DFT results

Within PBEsol, Pb substituting for Al in Ga2AlPAs2 in C2 (1 in 6) is found to have a substitution energy E_sub of 2.12 eV.
A (100) slab of In3 Zr1 in #139 (8.4 Å film) was studied in HSE06 (remark: doubtful: it includes the strain energy of another functional's geometry), where its E_surf equals 1.25 J m⁻².
Within r²SCAN, the (010) surface of Cd3S2Se in Cc (7.3 Å film) is found to have an electron affinity (EA) of 4.19 eV.
Within PBEsol+D3(BJ), a neutral Ga monovacancy (site 1 of 3) in Al1 As2 Ga1 in #156 (48-atom cell) is found to have a highest spin magnetic moment among all atomic sites of 0.179 Bohr magnetons.
The (0001) surface of ScTi3In3 in P63/m (9.4 Å film) was studied in r2SCAN+SOC, where its DOS near EF (about ±0.2 eV) equals 1.019 states/eV per atom.
Within PBEsol, a thin film exposing the (100) face of Hg5 Mn2 (about 10 Å thick, with Ag for the outermost Hg) is found to have a mean nearest-neighbour (NN) spacing of 2.781 Å, a thickness d from the bottommost to the topmost atom of 8.582 Å and a distance from a substituent to the closest unsubstituted atom of the slab of 2.697 Å.
Ni substituting for Pt (site 2 of 5) in CrPt12Sn3 in P4/mmm (1 in 24) was studied in PBEsol, where its DOS near EF (about ±0.4 eV) equals 0.675 states/eV per atom, its electron spin polarization in an energy window around EF equals 39.10 %, its total magnetic moment per cell equals 5.69 Bohr magnetons and its highest spin magnetic moment among all atomic sites equals 2.783 Bohr magnetons.
Ga2 La1 Lu1 O6 in #155 was studied in r²SCAN, where its volume equals 11.3 Å³ per atom.
Within PBEsol, a (110) slab of Al3 Pt2 Rh1 in #123 (8.2 Å film) is found to have a vacuum work function of 4.96 eV.
Pt2 Si2 Ti1 Zr1 in #115 was studied in HSE06, where its calculated width of the largest electronic gap close to EF equals 1.756 eV and its calculated HOMO-LUMO gap equals 1.756 eV.
Ni1 Rh1 Ta1 Zn1 in #119 was studied in HISS, where its DOS near EF (about ±0.2 eV) equals 0.068 states/eV per atom.
A (010) slab of Mo3 Ti1 in #11 (8.8 Å film) was studied in HSE06, where its vacuum work function equals 4.56 eV.
Pt incorporated on the Au sublattice in Au1 Co1 Sn6 in #148 (1 in 4) was studied in HSE06, where its DOS near EF (about ±0.4 eV) equals 0.397 states/eV per atom.
As2 Ba4 Se1 in #227 was studied in r²SCAN, where its average electron effective mass equals 0.42 m_e.
Ga2 Pd1 Y1 in #63 was studied in PBEsol+DMFT, where its calculated band gap equals 0.00 eV.
Mg incorporated on the Si sublattice in C1 N4 Si2 in #7 (1 in 8) was studied in SevenNet-l3i5 (machine-learned potential), where its substitution energy E_sub equals 3.66 eV.
Within TASK, Ir incorporated on the Te sublattice (6-fold site) in O9 Te4 in #148 (1 in 16) is found to have a calculated width of the largest electronic gap close to EF of 1.583 eV and a calculated HOMO-LUMO gap of 1.149 eV.
Ga incorporated on the Zn sublattice in La13 Zn2 in #2 (1 in 4) was studied in SevenNet-0 (machine-learned potential), where its substitution energy E_sub equals -0.65 eV.
Within PBEsol, Sc incorporated on the Mg sublattice in huanzalaite (magnesium tungstate) (1 in 4) is found to have a total magnetic moment per cell of 1 Bohr magnetons and a highest spin magnetic moment among all atomic sites of 0.185 Bohr magnetons.
Within HISS, rutile GeO2 in P42/mnm is found to have a calculated width of the largest electronic gap close to EF of 5.406 eV and a calculated HOMO-LUMO gap of 5.406 eV. In the lab, it shows a band gap of 4.68 eV (rutile, 10 K, optical absorption).
Within PBEsol+D3, Sb incorporated on the As sublattice (site 2 of 6) in As6 In7 P1 in #1 (1 in 12) (remark: doubtful: it includes the strain energy of another functional's geometry) is found to have a substitution energy E_sub of 0.38 eV.
Within HSE06, Cd5 S3 Se1 Te1 in #44 is found to have a unit-cell parameter a of 4.304 Å, a b of 4.304 Å, a c-axis length of 30.21 Å, a density of 5.134 g/cc, a mean nearest-neighbour (NN) spacing of 2.601 Å and a smallest interatomic separation of 2.566 Å.
Within vdW-DF-cx, a (10-10) slab of Al2 Au4 Cu1 Mg1 in #166 (3.9 Å film) (remark: doubtful: it includes the strain energy of another functional's geometry) is found to have an E_surf of 1.52 J m⁻².
Within rMS-RPBEl, a neutral native As interstitial in Th3P4-type Pa3As4 (28-atom cell, As-rich) (remark: doubtful: it includes the strain energy of another functional's geometry) is found to have a formation energy of 1.75 eV.